ilmenite-type CuVO3 (R-3), +1.5% uniaxial strain along [0001] by r2SCAN → lattice parameter a 4.918 Å, unit-cell parameter c 14.27 Å, theoretical density 5.414 g/cc, average nearest-neighbour interatomic distance 1.830 Å, shortest bond length from O to its first coordination sphere 1.779 Å, first-shell O bond distance (max.) 2.247 Å
PbCl2-type calcium fluoride by r2SCAN → lattice parameter a 5.937 Å, cell length b 3.564 Å, unit-cell parameter c 6.996 Å, theoretical density 3.503 g/cc, average nearest-neighbour interatomic distance 2.318 Å; vs observed: a = 6.018, b = 3.614, c = 7.023 Å (single crystal, single-crystal X-ray diffraction, on the paper's own axes); CaF2 (CaF2 type, Fm-3m): density = 3.18 g/cm³
ZnV2Se4 (C2/m, #12), +0.5% equibiaxial strain in (001) by r2SCAN → lattice parameter a 13.77 Å, cell length b 3.468 Å, unit-cell parameter c 6.114 Å, theoretical density 6.137 g/cc, average nearest-neighbour interatomic distance 2.504 Å, shortest bond length from Se to its first coordination sphere 2.450 Å
BaMgAg2Al (I-4m2, #119) by r2SCAN → lattice parameter a 4.528 Å, unit-cell parameter c 12.19 Å, theoretical density 5.373 g/cc, average nearest-neighbour interatomic distance 2.901 Å, shortest bond length from Ag to its first coordination sphere 2.742 Å, first-shell Ag bond distance (max.) 3.003 Å
C8H6N2S6 (P21/c, #14), P = 0.5 GPa by r2SCAN+D3(BJ) → lattice parameter a 3.913 Å, cell length b 9.840 Å, unit-cell parameter c 14.80 Å, theoretical density 1.889 g/cc, average nearest-neighbour interatomic distance 1.351 Å, shortest bond length from C to its first coordination sphere 1.084 Å; vs observed: C8H6N2S6 (P21/c): a = 4.046, b = 9.986, c = 14.858 Å (single crystal, 150 K, single-crystal X-ray diffraction, on the paper's own axes)
In2Ga3As5 (Imm2, #44), +1% equibiaxial strain in (001) by r2SCAN → lattice parameter a 4.169 Å, cell length b 20.93 Å, unit-cell parameter c 5.775 Å, theoretical density 5.361 g/cc, average nearest-neighbour interatomic distance 2.494 Å, shortest bond length from As to its first coordination sphere 2.459 Å
D0a NbPt3 by r2SCAN → lattice parameter a 4.591 Å, cell length b 5.572 Å, unit-cell parameter c 4.898 Å, theoretical density 17.98 g/cc, average nearest-neighbour interatomic distance 2.780 Å, shortest bond length from Pt to its first coordination sphere 2.774 Å; vs observed: a = 4.564, b = 5.534 Å (cell quoted from ICSD 645212, on the paper's own axes)
Tb3Co2Ga5Si4 (Immm, #71) by PBE → lattice parameter a 3.973 Å, cell length b 10.05 Å, unit-cell parameter c 11.86 Å
HgZn4S2Se3 (R3m, #160) by HSE06 → lattice parameter a 4.019 Å, unit-cell parameter c 49.35 Å, theoretical density 5.508 g/cc, average nearest-neighbour interatomic distance 2.421 Å, shortest bond length from Zn to its first coordination sphere 2.341 Å, first-shell Zn bond distance (max.) 2.468 Å
CaCu3O4 (Cmmm, #65), uniaxial [010] strain of -1% by r2SCAN → lattice parameter a 5.442 Å, cell length b 10.72 Å, unit-cell parameter c 3.276 Å, theoretical density 5.121 g/cc, average nearest-neighbour interatomic distance 1.984 Å, shortest bond length from O to its first coordination sphere 1.911 Å
NbW2Mo8 (C2/m, #12), -0.8% equibiaxial strain in (010) by r2SCAN → lattice parameter a 9.930 Å, cell length b 3.182 Å, unit-cell parameter c 11.33 Å, theoretical density 11.81 g/cc, average nearest-neighbour interatomic distance 2.717 Å, shortest bond length from Nb to its first coordination sphere 2.748 Å
Ba4CuAgAu2O8 (I4/mmm, #139), P = 10 GPa by r2SCAN → lattice parameter a 5.390 Å, unit-cell parameter c 17.43 Å, theoretical density 8.148 g/cc, average nearest-neighbour interatomic distance 2.111 Å, shortest bond length from Au to its first coordination sphere 1.959 Å, first-shell Au bond distance (max.) 1.962 Å
niobium monoboride (Pnma, #62) by r2SCAN → lattice parameter a 6.148 Å, cell length b 3.176 Å, unit-cell parameter c 4.687 Å, theoretical density 7.529 g/cc, average nearest-neighbour interatomic distance 2.147 Å; vs observed: NbB (Cmcm): density = 7.5 g/cm³ (theoretical (X-ray) density)
Ni2AgRu4 (Imm2, #44) by PBEsol → lattice parameter a 2.675 Å, cell length b 3.644 Å, unit-cell parameter c 18.72 Å, theoretical density 11.46 g/cc, average nearest-neighbour interatomic distance 2.553 Å
Zr2W3Ni (C2, #5), P = 8 GPa by PBEsol → lattice parameter a 5.299 Å, cell length b 8.146 Å, unit-cell parameter c 5.204 Å, theoretical density 13.62 g/cc, average nearest-neighbour interatomic distance 2.671 Å
Hf3S4Te2 (P-3m1, #164) by r2SCAN+D3(BJ) → lattice parameter a 3.722 Å, unit-cell parameter c 18.66 Å, theoretical density 6.818 g/cc, average nearest-neighbour interatomic distance 2.611 Å
β-iron disilicide, +3% equibiaxial strain in (100) by HSE06 → lattice parameter a 9.648 Å, cell length b 7.880 Å, unit-cell parameter c 7.959 Å, theoretical density 4.918 g/cc, average nearest-neighbour interatomic distance 2.341 Å, shortest bond length from Si to its first coordination sphere 2.339 Å; vs observed: FeSi2 (Cmce): a = 9.863, b = 7.791, c = 7.833 Å (diffraction, on the paper's own axes); unstrained FeSi2 (Cmce): density = 4.94 g/cm³ (298 K, X-ray density)
BaEu4Y4 (I4/mmm, #139) by PBEsol → lattice parameter a 10.97 Å, unit-cell parameter c 5.186 Å, theoretical density 5.855 g/cc, average nearest-neighbour interatomic distance 3.591 Å
NiHgF6 (R-3, #148) by r2SCAN → lattice parameter a 4.986 Å, unit-cell parameter c 13.98 Å, theoretical density 6.181 g/cc, average nearest-neighbour interatomic distance 1.850 Å
WSe2 (P-6m2), +3% biaxial strain in the (0001) plane by HSE06+D3 → lattice parameter a 3.364 Å, unit-cell parameter c 20.08 Å, theoretical density 8.650 g/cc, average nearest-neighbour interatomic distance 2.535 Å, shortest bond length from W to its first coordination sphere 2.535 Å, first-shell W bond distance (max.) 2.535 Å; vs observed: unstrained WSe2 (hexagonal, P63/mmc): density = 9.2 g/cm³ (298 K)
CdSbO2F (P21/m, #11), uniaxial [010] strain of +1% by HSE06+D3 → lattice parameter a 5.366 Å, cell length b 3.970 Å, unit-cell parameter c 7.414 Å, theoretical density 6.055 g/cc, average nearest-neighbour interatomic distance 2.054 Å, shortest bond length from O to its first coordination sphere 1.959 Å
MnBeSe2 (P-4m2, #115), parallel spins by PBEsol → lattice parameter a 3.796 Å, unit-cell parameter c 5.678 Å, theoretical density 4.503 g/cc, average nearest-neighbour interatomic distance 2.317 Å
Ti12Cu3Ni (I4/mmm), -1% uniaxial strain along [110] by r2SCAN → lattice parameter a 5.766 Å, unit-cell parameter c 14.94 Å, theoretical density 5.510 g/cc, average nearest-neighbour interatomic distance 2.702 Å, shortest bond length from Ni to its first coordination sphere 2.639 Å, first-shell Ni bond distance (max.) 2.883 Å
sodium zinc antimonide (P4/nmm, #129), +3% equibiaxial strain in (001) by r2SCAN → lattice parameter a 4.554 Å, unit-cell parameter c 7.273 Å, theoretical density 4.626 g/cc, average nearest-neighbour interatomic distance 2.925 Å, shortest bond length from Sb to its first coordination sphere 2.788 Å, first-shell Sb bond distance (max.) 2.788 Å; vs observed: unstrained NaZnSb (P4/nmm): a = 4.44, c = 7.49 Å (diffraction)